Computed values

MACE-MPA-0 (machine-learned potential) run on LiAlS2 (space group P3m1) finished: lowest zone-centre optic mode frequency (negative when imaginary) = 86.09 1/cm
r²SCAN+rVV10 run on CuGaO2 (space group Cmc21) (remark: doubtful: it includes the strain energy of another functional's geometry) finished: E_form = -1.2 eV per atom
DFT (r2SCAN) run on TiVO4 (space group Pnc2), -3% uniaxial strain along [001], other dimensions held finished: calculated band gap = 0.0 eV
DFT-LDA run on Zr2InB (space group P63/mmc) finished: calculated band gap = 0.0 eV
DFT (PBEsol) run on GeSi2 (space group Imm2), at 0.5 GPa finished: lattice constant a = 3.899 Å, lattice constant b = 11.68 Å, cell length c = 5.500 Å, ρ = 3.416 g/cm3, average nearest-neighbor distance = 2.367 Å, minimum distance from Si to its nearest neighbors = 2.348 Å
r²SCAN+rVV10 run on CoPt2NiSi4 (space group Pm) (remark: doubtful: it includes the strain energy of another functional's geometry) finished: E_form = -0.6 eV per atom
PBE+D3(BJ) run on Na2PbSnO4 (space group P-6m2) finished: calculated band gap = 0.0 eV
PBE+D3(BJ) run on ZrMoS4 (space group P-6m2), -1.6% biaxial strain in the (0001) plane finished: lattice constant a = 3.284 Å, cell length c = 12.09 Å, ρ = 4.638 g/cm3, average nearest-neighbor distance = 2.471 Å, minimum distance from Zr to its nearest neighbors = 2.512 Å, longest Zr–X distance (X = first-shell neighbor) = 2.512 Å
DFT (PBE) run on In3Ga2P4As (space group R3m), +0.75% uniaxial strain along [0001] finished: elastic strain energy = 0.460 meV/atom, uniaxial stress σ (positive in tension) = 0.845 GPa
PET-OMat-S (machine-learned potential) run on HP3-SiS2, -1.5% biaxial strain in the (001) plane finished: volume per atom = 23 Å^3/atom; vs experiment: unstrained SiS2 (I-42d): volume 21.34 Å³/atom (diffraction)
GLLB-SC run on Cu3NbSe2S2 (space group Cmm2), -1% biaxial strain in the (001) plane finished: calculated band gap = 2.4 eV
DFT (PBEsol) run on WGa3 (space group I4/mmm) finished: volume per atom = 15 Å^3/atom
DFT-LDA run on SnZnSe2 (space group R3m) finished: hole conductivity effective mass (directional harmonic mean) = 0.390 mₑ
DFT (PBE) run on Cd2ZnSeTe2 (space group P3m1) finished: E_form = -0.4 eV per atom
DFT (PBE) run on Lu2IrCoC2 (space group Pmmm) (remark: doubtful: it includes the strain energy of another functional's geometry) finished: E_form = -0.4 eV per atom
DFT (PBE) run on TaN (space group I41md), -0.5% biaxial strain in the (110) plane finished: volume per atom = 11 Å^3/atom; vs experiment: unstrained TaN (P6/mmm): volume 11.28 Å³/atom (diffraction)
DFT (PBEsol) run on Mn3Ga (space group Pm-3n), -0.5% uniaxial strain along [111] finished: near-Fermi-level density of states (DOS, window half-width ≈ 0.2 eV) = 1.424 states/eV per atom, DOS spin polarization near EF = 31.47 %, maximum local spin moment = 0.290 Bohr magnetons, elastic strain energy = 0.191 meV/atom, uniaxial stress σ (positive in tension) = -0.946 GPa; vs experiment: unstrained Mn3Ga (D0_22, I4/mmm): ordered moment 3.29 μB (for Mn, 2b site, total magnitude, tilted 21 deg from c-axis, neutron diffraction)
DFT (PBEsol) run on Fe5Co2Pt2Ni (space group P4/mmm) finished: lattice constant a = 2.664 Å, cell length c = 16.81 Å, ρ = 11.78 g/cm3, average nearest-neighbor distance = 2.483 Å
DFT (r2SCAN) run on AgRu (space group P-6m2) finished: lowest zone-centre optic mode frequency (negative when imaginary) = 86.31 1/cm
DFT (PBE) run on SnGeSb4Te8 (space group Cm) finished: minimum distance from Sn to its nearest neighbors = 2.908 Å, longest Sn–X distance (X = first-shell neighbor) = 3.522 Å
WC+SOC run on CuAuSn (space group I4/mmm) finished: near-Fermi-level density of states (DOS, window half-width ≈ 0.2 eV) = 0.326 states/eV per atom
DFT (PBE) run on Rb2Li2TeSe3 (space group P3m1), at 0.5 GPa finished: lattice constant a = 5.026 Å, cell length c = 11.62 Å, ρ = 3.588 g/cm3, average nearest-neighbor distance = 2.893 Å, average distance from the Rb site to its 6 nearest neighbors = 3.325 Å
HSE03 run on Cd8Se3Te5 (space group Pm) finished: calculated band gap = 1.0 eV
LAK run on Ga4InN5 (space group R-3m), on the lattice of Sc4InN5 finished: calculated band gap = 0.4 eV; vs experiment: Ga4InN5 (alloy, P63mc): band gap 2.66 eV (film, 45 nm, band-edge photoluminescence peak)
DFT (r2SCAN) run on LuAl3O6 (space group R3) finished: calculated band gap = 5.9 eV
DFT (PBEsol) run on zinc-blende FeN (space group F-43m), -0.8% uniaxial strain along [110] finished: near-Fermi-level density of states (DOS, window half-width ≈ 0.2 eV) = 0.644 states/eV per atom, mean Fermi velocity ⟨vF⟩ = 3.708 10⁵ m/s, elastic strain energy = 0.439 meV/atom, uniaxial stress σ (positive in tension) = -1.851 GPa
DFT (PBE) run on Y3Sc2InN6 (space group P3m1) finished: lattice constant a = 3.371 Å, cell length c = 16.32 Å, ρ = 5.743 g/cm3, average nearest-neighbor distance = 2.356 Å
HSE06@PBE run on B3 BeS finished: calculated band gap = 4.1 eV; vs experiment: band gap 5.5 eV
DFT (PBEsol) run on Hf3Si3N8 (space group R3), +1.5% uniaxial strain along [1-100] finished: elastic strain energy = 1.269 meV/atom, uniaxial stress σ (positive in tension) = 2.389 GPa
PET-OMAD-S (machine-learned potential) run on K3BiNb2O9 (space group P4mm), +1.2% biaxial strain in the (001) plane finished: elastic strain energy = 4.286 meV/atom, ⟨σ∥⟩ (tension positive) = 4.144 GPa
HSE06@PBE run on AgAlSSe (space group Cc), +0.75% biaxial strain in the (010) plane finished: calculated smallest direct gap = 2.493 eV
DFT (PBEsol) run on K3MoF6 (space group Fm-3m), at 5 GPa finished: lattice constant a = 8.681 Å, ρ = 3.322 g/cm3, average nearest-neighbor distance = 2.252 Å, minimum distance from F to its nearest neighbors = 2.006 Å, longest F–X distance (X = first-shell neighbor) = 2.006 Å, relative volume change = -9.483 %; vs experiment: K3MoF6 ((NH4)3FeF6 type, Fm-3m) at ambient pressure: a = 8.784 Å (single crystal, X-ray diffraction), density 3.23 g/cm³